In experiments on Cd (P63/mmc) at ambient pressure, the volume is 21.59 Å³/atom (diffraction). With SCAN, we obtain for hcp cadmium (P6_3/mmc, hexagonal) (under an applied pressure of 8 GPa) (remark: doubtful: the cell isn't fully relaxed) a volume of 19.3 Å³/atom.

Calculations on rhombohedral ordered PbS0.5Se0.5 (R-3m, rhombohedral) with DFT-PBE yield a volume of 28.5 Å³/atom.

With BLYP, we obtain for trigonal TiCrS2 (P-3m1, trigonal) a volume of 16.6 Å³/atom.

In experiments on unstrained GaN (P63mc), the volume is 11.52 Å³/atom (diffraction). Calculations on zincblende gallium nitride (F-43m, cubic) ((001) biaxial strain, ε = -1.2%) with PBE+D3(BJ)-ATM yield a volume of 11.4 Å³/atom.

Measurements on WSi2 (I4/mmm) find a volume of 13.48 Å³/atom (diffraction). Calculations on tetragonal WSi2 (I4/mmm) with PET-OMat-S (machine-learned potential) yield a volume of 13.7 Å³/atom.

Calculations on tetragonal Pb3SnTi2O9 (P4mm, tetragonal) with DFT-PBEsol yield a volume of 12.9 Å³/atom.

Calculations on orthorhombic Ga2YN3 (Immm, orthorhombic) with SevenNet-0 (machine-learned potential) yield a volume of 11.5 Å³/atom.

Calculations on orthorhombic SnWS4 (Imma, orthorhombic) with DFT-PBE yield a volume of 23.8 Å³/atom.

Experimentally, SiC (R3m) has a volume of 10.33 Å³/atom (diffraction). With PET-OMat-S (machine-learned potential), we obtain for 4H-SiC (P63mc) (started as P63mc (form 1)) a volume of 10.5 Å³/atom.

With AM05, we obtain for MoAg (Cmmm) a volume of 15.8 Å³/atom.

With optB88-vdW, we obtain for trigonal BeZnS2 (P3m1, trigonal) a volume of 17.4 Å³/atom.

Calculations on trigonal ordered Sn0.125Si0.875C (P3m1, trigonal) with GFN1-xTB (tight binding) yield a volume of 11.5 Å³/atom.

Calculations on orthorhombic TaMoW2 (Pmmm, orthorhombic) with DFT (r2SCAN) yield a volume of 16.3 Å³/atom.

Experiment gives AuSn4 (Aea2) a volume of 24.84 Å³/atom (diffraction). Calculations on η-AuSn4 (Ccce, orthorhombic) with PET-OMat-S (machine-learned potential) yield a volume of 26.4 Å³/atom.

With DFT-PBEsol, we obtain for RuPdIr2Ge4 (Pm) a volume of 15.2 Å³/atom.

Experiment gives unstrained Rb3TaO8 (I-42m) a volume of 16.76 Å³/atom (diffraction). Calculations on Rb3TaO8 (I-42m) (-1.2% uniaxial strain along [100]) with DFT (LDA) yield a volume of 15.2 Å³/atom.

With DFT-PBE, we obtain for hexagonal calcium digermanide (P6_3mc, hexagonal) ((0001) biaxial strain, ε = +2%) a volume of 24.8 Å³/atom.

With DFT-PBEsol, we obtain for orthorhombic MgAl2ZrO6 (Imm2, orthorhombic) a volume of 9.5 Å³/atom.

With DFT-PBEsol, we obtain for tetragonal TaVSe5 (I4mm, tetragonal) (under an applied pressure of 1.5 GPa) a volume of 35.0 Å³/atom.

In experiments on SrSnO3 (Pnma) at ambient pressure, the volume is 13.07 Å³/atom (diffraction). Calculations on cubic strontium stannate (Pm-3m, cubic) (under an applied pressure of 10 GPa) with PET-MAD-S 1.6+D3(BJ) (machine-learned potential) yield a volume of 12.6 Å³/atom.

Calculations on ZrMn4P2 (P42/mnm) with DFT-PBE yield a volume of 12.3 Å³/atom.

Calculations on hexagonal Cd3B2Ge3C2 (P-6m2, hexagonal) (under an applied pressure of 4.5 GPa) with DFT (r2SCAN) yield a volume of 15.0 Å³/atom.

In the lab, BaMnSb2 (I4/mmm) at ambient pressure shows a volume of 31.22 Å³/atom (diffraction). With DFT (r2SCAN), we obtain for BaMnSb2 (I4/mmm) (at 4 GPa) a volume of 28.5 Å³/atom.

Calculations on rhombohedral ordered AlP0.5Sb0.5 (R3m, rhombohedral) ((0001) biaxial strain, ε = -0.5%) with MACE-MPA-0 (machine-learned potential) yield a volume of 24.6 Å³/atom.

Calculations on rhombohedral ScZnInO4 (R3m, rhombohedral) with PET-MAD-S 1.6 (machine-learned potential) yield a volume of 12.6 Å³/atom.

With PET-OMAD-S (machine-learned potential), we obtain for Cs3ZnBr5 (I4/mcm) (-1.5% biaxial strain in the (001) plane) a volume of 37.2 Å³/atom.

With GFN1-xTB (tight binding), we obtain for trigonal ordered W0.5Mo0.5S0.5Se1.5 (P3m1, trigonal) a volume of 18.8 Å³/atom.

Calculations on GaAl3N4 (Pm) (-1% uniaxial strain along [100]) with DFT-PBE yield a volume of 10.8 Å³/atom.

Calculations on cubic CsGaO2 (Fd-3m, cubic) (under an applied pressure of 5 GPa) with DFT (LDA) yield a volume of 17.4 Å³/atom.

In experiments on unstrained TiO2 (Pbca), the volume is 10.72 Å³/atom (diffraction). With DFT (r2SCAN), we obtain for brookite titanium dioxide ((100) biaxial strain, ε = +3%) a volume of 11.0 Å³/atom.

With PBE+D3(BJ), we obtain for HfZrS2Se2 (P-3m1) a volume of 23.0 Å³/atom.

In experiments on SnO2 (P42/mnm), the volume is 11.92 Å³/atom (diffraction). Calculations on cassiterite (tin dioxide) with DFT (LDA) yield a volume of 12.2 Å³/atom.